First-principles data

Task: estimate the PBE+U result for CsGd2CuS4 (#63).
Answer: a 4.055 Å, b 14.23 Å and lattice constant c 13.99 Å

Task: estimate the bond-order (force field) result for ordered Cd0.5Zn0.5Te (#122).
Answer: volume per atom 30.5 Å^3/atom

Q: What does MACE-MPA-0 (machine-learned potential) give for LuVIn (#42)?
A: The ΔE_f is 0.07 eV/atom.

Q: What does GGA-PBEsol give for IrCu2 (#164) ((0001) in-plane biaxial strain of -4.5%) (remark: doubtful)?
A: The Fermi-surface average of v_F is 5.700 10⁵ m/s and the mean in-plane stress (negative in compression) is -30.36 GPa.

Q: What does r²SCAN give for rock-salt hafnium mononitride (#225)?
A: The volume per atom is 11.6 Å^3/atom.
In experiments on HfN (Fm-3m), the volume is 11.53 Å³/atom (diffraction).

Q: What does GGA-PBE give for Cu3PAs (#67)?
A: The density is 5.906 g/cm^3, the ⟨d_NN⟩ is 2.344 Å, the a is 7.629 Å, the b is 7.870 Å, the lattice constant c is 5.555 Å and the mean distance between the Cu site and its first-shell neighbors is 2.475 Å.

Task: estimate the MACE-MPA-0 (machine-learned potential) result for PdNi3Si4 (#6).
Answer: bulk modulus B 159 GPa

Q: What does GGA-PBE give for Sr2RuNbO6 (#123) (uniaxial strain ∥ [110]: +2%, transverse dimensions constant)?
A: The ⟨d_NN⟩ is 2.149 Å, the shortest center-to-vertex distance in the Sr coordination polyhedron is 2.725 Å and the d_max from Sr to its first coordination shell is 2.980 Å.